Computed values

## Al2VF9 (No. 164)
r2SCAN+U results
N_V (300 K): 1.8e+21 cm⁻³
VB1–VB2 splitting in the spin channel of the VBM: 0.01 eV
absolute VBM↑–VBM↓ separation: 2.97 eV

## NbVB2 (No. 38)
r²SCAN results
remark: metallic, and in good metals electrons carry most of the heat
κ_el at 300 K from the Wiedemann–Franz relation: 60 W/m-K
K/μ: 1.27
longitudinal sound velocity v_L: 9.17 km/s
v_t: 5.68 km/s
Debye sound velocity v_D: 6.26 km/s
Debye temperature: 858 K
κ_min: 2.4 W/m-K

## ordered PbZr0.6Ti0.4O3 (No. 8)
r2SCAN shifted to the HSE06 gap results
n(0): 2.36
clamped-ion dielectric permittivity ε(∞): 5.55
index of refraction at 589 nm: 2.44
optical birefringence (λ → ∞): 0.067
birefringence Δn at 589 nm: 0.081
Abbe no.: 21
lab value: PbZr0.6Ti0.4O3 (alloy, R3m): refractive index = 2.45 (film, at 800 nm, ellipsometry)

## Sr2CrO5 (C2/m)
r²SCAN results
effective electron mass at 3° to the c direction: 8.3 mₑ
electron effective mass along [010]: 10 mₑ
conduction-band effective mass 3° off the bc-plane normal: 21 mₑ

## Nb4FeSi3 (No. 140)
r²SCAN results
magnetization: 0.24 T
spin polarisation at the Fermi level: -25 %

## KPdAsS4 (No. 140)
HSE results
theoretical VBM–CBM gap: 2.49 eV

## AuF2 (Immm)
r2SCAN+rVV10 results
a-axis electron effective mass: 0.61 mₑ
electron effective mass along [010]: 17 mₑ
c-axis electron effective mass: 20 mₑ

## RbLi2PuCl6 (No. 148)
r2SCAN+U results
magnetization: 0.19 T

## Ta3Cu2N (No. 213)
r²SCAN results
remark: metallic, and in good metals electrons carry most of the heat
K/μ: 2.01
longitudinal sound velocity v_L: 5.30 km/s
v_t: 2.90 km/s
Debye sound velocity v_D: 3.23 km/s
Debye temperature: 404 K
κ_min: 1.1 W/m-K

## Li3RaAs2 (No. 12)
r²SCAN results
E_hull: 10 meV per atom
cohesive energy E_c: 2.93 eV/atom
crystal density: 4.91 g/cm³
formation energy with SOC: -0.939 eV/atom

## Sr3Ag2Fe2O5S2 (No. 139)
HSE results
theoretical VBM–CBM gap: 2.52 eV

## LaNiRuB2 (No. 119)
r²SCAN results
plasma energy: 3.68 eV
√⟨v_F²⟩: 4.42 ×10⁵ m/s
figure of merit ρ_0λ: 16.6 ×10⁻¹⁶ Ω m²
minimum plasma frequency: 3.33 eV
ħω_p (max): 4.29 eV
ρλ product along the best axis: 12.3 ×10⁻¹⁶ Ω m²

## P2N6H10S (No. 14)
r2SCAN+rVV10 results
ΔH_f: -0.45 eV/atom

## BaIn2O4 (No. 11)
r²SCAN results
per-atom electron population of the occupied Ba(5p) states: 5.9
barium 5p band centre (filled states only, valence band top at zero): -10.53 eV
per-atom electron population of the occupied In(5s) states: 0.6
indium 5s band centre (filled states only, valence band top at zero): -4.30 eV
per-atom electron population of the occupied In(5p) states: 0.7
indium 5p band centre (filled states only, valence band top at zero): -2.53 eV

## lutetium disilicate (No. 2)
r²SCAN results
average Bader volume of Lu: 11.8 Å3
average Bader volume of Si: 2.8 Å3
average Bader volume of O: 14.0 Å3

## zabuyelite (dilithium carbonate) (No. 15)
r²SCAN results
per-atom electron population of the occupied C(2p) states: 1.4
carbon 2p band centre (filled states only, valence band top at zero): -5.77 eV
per-atom electron population of the occupied O(2p) states: 4.9
oxygen 2p band centre (filled states only, valence band top at zero): -2.90 eV

## AgPSe4 (No. 2)
r2SCAN+rVV10 results
bulk modulus B: 15 GPa

## La3PtGa3 (Imm2)
r²SCAN results
density of states at the Fermi energy including spin-orbit interaction: 0.96 per eV per atom

## NaBaNpBr6 (No. 163)
r2SCAN+rVV10 shifted to the HSE06 gap results
ordinary refractive index at 589 nm: 1.76
RI at 589 nm (along c): 1.74

## ScIr4B4 (No. 137)
r²SCAN results
real part of the dielectric function at 633 nm: 6.5
Im(ε) at 633 nm: 22

## Na4ThMo4O16 (No. 88)
r²SCAN results
mean atomic volume: 15.4 A^3/atom

## La3Cu2Sn2 (No. 71)
r²SCAN results
electronic density of states at the Fermi level N(E_F): 0.57 per eV per atom

## ThB4O8 (No. 15)
r²SCAN results
nearest-neighbour B–O distance: 1.44 angstrom
nearest-neighbour Th–O distance: 2.39 angstrom

## Cu9Ta16O48 (No. 69)
r²SCAN results
ΔH_f: -2.54 eV/atom